Computed values

Task: estimate the a Pourbaix diagram (r²SCAN, with tabulated energies of ions and oxides) result for orthorhombic CaIn<sub>2</sub>Sn<sub>2</sub> (Cmmm) (pH: 7).
Answer: Gibbs free energy relative to the stable Pourbaix phases at 1.23 V and pH 7 5.16 eV per atom, fraction of atoms, not counting oxygen and hydrogen, that pass into solution or the gas phase at pH 7 and a potential of 1.23 V 20 % and V(O-containing solid products)/V(parent) at pH 7, E = 1.23 V 1.5

Q: What does a learned potential give for cubic CoRh<sub>2</sub>Zn (Fm-3m) (pair: Co Zn)?
A: The minimum energy cost of exchanging two atoms (MLIP) is 0.10 eV and the relative energy of the lowest alternative ordering in a small cell (MLIP) is -12 meV/atom.

Task: estimate the r²SCAN+rVV10 result for rhombohedral KCoO<sub>2</sub> (R-3m).
Answer: E<sub>form</sub> -1.5 eV per atom

Q: What does DFT-PBEsol give for cubic LuYAu<sub>2</sub> (Fm-3m)?
A: The magnetization M is 0.0 μB/atom.